Computed values

Task: estimate the PBEsol result for GaAl6As5Bi2 in R3m (remark: without LO-TO splitting).
Answer: highest optical phonon frequency at Γ 358 1/cm

Task: estimate the PET-OMat-S (machine-learned potential) result for W2MoSnC4 in P3m1 (remark: without LO-TO splitting).
Answer: highest optical phonon frequency at Γ 666 1/cm

Q: What does PBEsol give for cubic AlBa2NbO6 in Fm-3m, #225 (+1.2% uniaxial strain along [111]) (remark: without LO-TO splitting)?
A: The highest optical phonon frequency at Γ is 752 1/cm.

Task: estimate the HSE06 result for tetragonal AlNi7 in I4/mmm, #139 (remark: doubtful; without LO-TO splitting).
Answer: highest optical phonon frequency at Γ 332 1/cm

Q: What does r²SCAN give for monoclinic Ag3BiO6Tl2 in C2/m, #12 (+1.6% biaxial strain in the (100) plane, other dimensions held) (remark: without LO-TO splitting)?
A: The highest optical phonon frequency at Γ is 506 1/cm.

Q: What does r²SCAN give for YAP (AlO3Y) (-1.2% uniaxial strain along [100]) (remark: without LO-TO splitting)?
A: The highest optical phonon frequency at Γ is 747 1/cm.

Task: estimate the MACE-MPA-0+D3(BJ) (machine-learned potential) result for laitakarite (Bi4Se3) (-1.5% uniaxial strain along [1-100]) (remark: without LO-TO splitting).
Answer: highest optical phonon frequency at Γ 160 1/cm

Task: estimate the HSE06 result for rhombohedral Sb in R-3m, #166 (+3.38% shear strain between [1-100] and [0001]) (remark: without LO-TO splitting).
Answer: highest optical phonon frequency at Γ 166 1/cm
In the lab, unstrained Sb (A7 (Sb-I), R-3m) shows a highest zone-centre phonon of 149.8 cm⁻¹ (300 K, Raman spectroscopy).

Q: What does SevenNet-0 (machine-learned potential) give for monoclinic F6MgSn in C2/m, #12 (remark: without LO-TO splitting)?
A: The highest optical phonon frequency at Γ is 613 1/cm.

Q: What does SevenNet-l3i5 (machine-learned potential) give for orthorhombic AsGa3InPSb2 in Pmm2, #25 (-1% uniaxial strain along [001]) (remark: without LO-TO splitting)?
A: The highest optical phonon frequency at Γ is 317 1/cm.

Q: What does r²SCAN give for rhombohedral As3Cd2KMg2 in R-3m, #166 (remark: without LO-TO splitting)?
A: The highest optical phonon frequency at Γ is 336 1/cm.

Task: estimate the r²SCAN result for ScZrTi2As2 in I4mm (remark: without LO-TO splitting).
Answer: highest optical phonon frequency at Γ 340 1/cm